Simulation summary

Calculations on AgInTe2 (P-4m2) (at 1.5 GPa) with PBEsol (remark: without LO-TO splitting) yield a highest-frequency Γ mode without LO–TO splitting of 186 cm⁻¹. As measured, AgInTe2 (I-42d) at ambient pressure has a highest zone-centre phonon of 168 cm⁻¹ (far-infrared reflectivity).
With PBE, we obtain for ordered ZnSe0.5Te0.5 (P-4m2) (+1% uniaxial strain along [110]) a frequency of the lowest Γ-point optical mode (negative values denote imaginary frequencies) of 53.62 cm⁻¹.
With PBEsol, we obtain for beta-Fe2PO5 a density of electronic states g(E) within roughly 0.4 eV on either side of the Fermi level of 0.526 states/eV per atom and a maximum local spin moment of 3.543 μB. When Fe2PO5 (Pnma) is measured, the ordered moment is 4.22 μB (for Fe, the larger of two iron sites, at 12.1 K).
Calculations on TaWS3Se (P3m1) (+0.5% biaxial strain in the (0001) plane) with PBE+D3(BJ) yield a calculated band gap Eg of 0.0 eV.
Calculations on MnFe2V2O8 (Cmce) with r2SCAN yield a maximum local spin moment of 4.450 μB.
Calculations on Ruddlesden-Popper barium orthostannate (I4/mmm) with PBEsol yield a cell length a of 4.163 Å, a unit cell dimension c of 13.27 Å, a ρ of 6.603 g/cm3, a mean NN distance of 2.234 Å, a minimum distance from O to its nearest neighbors of 2.073 Å and a largest O–ligand distance in the first coordination shell of 2.082 Å. In experiments on Ba2SnO4 (I4/mmm), a = 4.146, c = 13.29 Å (powder X-ray diffraction). In experiments on Ba2SnO4 (I4/mmm), the density is 6.4 g/cm³ (nanostructure, experimental, nanocrystalline powder, hydrostatic in toluene).
With HSE06@PBE, we obtain for Tl3Br2I (P-6m2) (-0.5% uniaxial strain along [0001]) a calculated smallest valence-to-conduction band gap at the same k-point of 2.151 eV.
Calculations on AuInSn3 (Cc) with PET-OMat-S (machine-learned potential) yield a GH of 11.23 GPa, a Young's modulus (Voigt–Reuss–Hill average) of 31.33 GPa, a νH of 0.395, a longitudinal sound velocity vl (polycrystalline) of 2.760 km/s, a transverse elastic wave velocity in the polycrystal of 1.151 km/s and a Debye temperature from elastic wave velocities of 130.6 K.
Calculations on HfCoNiSi2 (I-4m2) (+2.4% shear strain between [001] and [110]) with PBEsol yield a density of electronic states g(E) within roughly 0.2 eV on either side of the Fermi level of 0.696 states/eV per atom, a spin polarization near EF of 5.02 %, a maximum local spin moment of 0.274 μB, a strain energy per atom of 2.562 meV per atom and a shear stress of 2.607 GPa.
With r2SCAN, we obtain for ordered Ta0.5Nb0.5As0.5P0.5 (Imm2) (-1.2% biaxial strain in the (010) plane) a calculated band gap Eg of 0.0 eV.
With PBE, we obtain for KMnP (P4/nmm) (at 4 GPa) (remark: not the ground state) a density of electronic states g(E) within roughly 0.2 eV on either side of the Fermi level of 0.603 states/eV per atom, a spin polarization near EF of -28.80 % and a maximum local spin moment of 1.475 μB. In experiments on KMnP (P4/nmm) at ambient pressure, the ordered moment is 3.96 μB (powder, for Mn, 12 K, neutron diffraction).
Calculations on ordered Ta0.75Nb0.25P (P3m1) with LAK (remark: doubtful: it includes the strain energy of another functional's geometry) yield an E_form of -0.1 eV atom⁻¹.